Calculated properties

The (110) surface of BeTe in F-43m (6.0 Å film) was studied in PBEsol, where its computed energy band gap equals 1.0 eV. Experiment gives bulk BeTe (zincblende, F-43m) a band gap of 2.7 eV.

Al2GaInSb4 in No. 121 was studied in PBEsol, where its density ρ equals 4.967 g/cc, its ⟨d_NN⟩ equals 2.674 Å, its lattice constant a equals 6.247 Å, its lattice parameter c equals 12.43 Å, its mean separation ⟨d⟩ between gallium and its 4 closest neighbors equals 2.646 Å and its mean separation ⟨d⟩ between indium and its 4 closest neighbors equals 2.808 Å.

Within PBEsol, the (311) surface of Cu in Fm-3m (9.7 Å film) is found to have a work function φ of 4.6 eV. When it is measured, the work function is 4.42 eV ((311) face).

NbTaN2Br2 in No. 156 was studied in PBE (remark: doubtful: it includes the strain energy of another functional's geometry), where its ΔH_mix relative to NbNBr (P3m1) and TaNBr (P3m1) equals -21.83 meV atom⁻¹.

Within WC, the (110) surface of zinc blende SiGe (11.8 Å film, hydrogen-capped) is found to have an ionization potential (IP) of 4.5 eV.

Within MACE-MPA-0 (machine-learned potential), neutral antisite Sc on the Bi sublattice in BiScO2S in No. 187 (30-atom cell, from the pure elements) is found to have an E_f of -5.2 eV.

Sb replacing Te in chalcopyrite copper gallium ditelluride (1 in 16) was studied in r2SCAN, where its computed max. energy gap near E_F equals 0.635 eV and its computed gap between the highest occupied and lowest unoccupied levels equals 0.000 eV. In experiments on undoped CuGaTe2 (chalcopyrite, I-42d), the band gap is 1.24 eV.

Hg4Sn2Cd2Te7S in No. 139 was studied in PBE, where its ΔH_f equals -0.1 eV/atom.

Within PET-OMAD-S (machine-learned potential), ZnMg3TeSe3 in No. 74 is found to have an elastic-constant Debye temperature T_D of 315.6 K.

The neutral N vacancy in disilicon dinitride oxide in No. 36 (30-atom cell) was studied in r2SCAN+D3(BJ), where its computed max. energy gap near E_F equals 1.853 eV and its computed gap between the highest occupied and lowest unoccupied levels equals 1.353 eV.

Within PBE, neutral antisite As on the Sb sublattice in Al4Sb3As in No. 215 (32-atom cell, from the pure elements) is found to have an E_f of -0.5 eV.

Within HSE06@PBE, the (11-20) surface of WLa2O6 in No. 148 (6.4 Å film) is found to have a computed E_g^dir of 4.960 eV.

Within MACE-MPA-0 (machine-learned potential), magnesium scandium sulfide thiospinel is found to have a volume per atom of 22 Å³/atom. Measurements on MgSc2S4 (Fd-3m) find a volume of 21.43 Å³/atom (diffraction).

A neutral Zn vacancy (site 4 of 5) in MgZn5S3Se3 in P3m1 (36-atom cell, from the pure elements) was studied in PET-OMat-S+D3(BJ) (machine-learned potential), where its E_f equals 3.1 eV.

Within PBEsol, the (100) surface of Al3YN4 in No. 12 (4.9 Å film) is found to have an ionization potential (IP) of 3.6 eV.

The (100) surface of tetragonal WO3 in P4/ncc (13.2 Å film) was studied in r2SCAN, where its CBM depth below vacuum equals 7.6 eV. As measured, WO3 (P21/c) has an electron affinity of 6.4 eV.

Within PBE, In replacing Sn (next to 4 Ge) in Sn2GeSi in No. 156 (1 in 16) is found to have an average DOS within approximately ±0.4 eV of the Fermi level of 0.147 states/eV per atom.

Neutral antisite Zr on the Ti sublattice in NbTiZrN3 in No. 44 (30-atom cell) was studied in PW91, where its average DOS within approximately ±0.4 eV of the Fermi level equals 0.386 states/eV per atom.

Mg replacing Bi in TaBiSe4 in No. 187 (under -1.5% of biaxial strain in the (0001) plane, 1 in 4) was studied in PBE+D3(BJ), where its substitution energy equals -1.6 eV.

Within PBE, a 2D form of diantimony tritelluride (remark: doubtful) is found to have a harmonic mean of the directional hole effective masses of 1.027 m_0.

The neutral Mo vacancy (next to 3 S and 3 Se) in Mo2S2SeTe in No. 156 (24-atom cell, from the pure elements) was studied in r2SCAN+D3(BJ), where its E_f equals 5.9 eV.

Within PBE, the (110) surface of Heusler InCu2Lu (4.6 Å film) is found to have an average DOS within approximately ±0.2 eV of the Fermi level of 0.582 states/eV per atom.

Within PBE, LiI in Fm-3m (remark: doubtful) is found to have a largest normal-mode wavenumber at the simulation cell's Brillouin-zone center of 130.6 cm-1.

Within LDA, Ge3Si3N8 in No. 174 is found to have a computed max. energy gap near E_F of 3.426 eV and a computed gap between the highest occupied and lowest unoccupied levels of 3.426 eV.

The (010) surface of lutetium orthotantalate in No. 7 (5.1 Å film) was studied in SevenNet-0 (machine-learned potential), where its surface formation energy equals 0.8 J/m^2.

A neutral K vacancy in KCl in Immm (under -1% of biaxial strain in the (110) plane, 32-atom cell) was studied in PBE, where its M_tot per cell equals 0.903 μB and its maximum spin magnetic moment on a single atom equals 0.124 μB.

Sb replacing Sn in Si2GeSn in No. 115 (under +0.75% of biaxial strain in the (001) plane, 1 in 8) was studied in LDA, where its computed gap between the highest occupied and lowest unoccupied levels equals 0.000 eV.

A 2D form of 1T-titanium(IV) selenide (3 layers) was studied in LDA, where its cleaving energy equals 0.3 J/m^2.

Within PBE, the (100) surface of AlIn2Sc2N5 in No. 12 (13.7 Å film) is found to have a computed energy band gap of 0.0 eV.

ZnAuHf4 in No. 12 was studied in PBEsol, where its ΔH_f equals -0.3 eV/atom.

tetragonal BaFe2As2 in I4/mmm was studied in PBE (remark: doubtful: it includes the strain energy of another functional's geometry), where its ΔH_f equals -0.5 eV/atom.

A neutral Si-on-C antisite (next to 1 Hf and 3 Si) in HfSiC2 in P63mc (32-atom cell, from the pure elements) was studied in r2SCAN (remark: doubtful: it includes the strain energy of another functional's geometry), where its E_f equals 1.2 eV.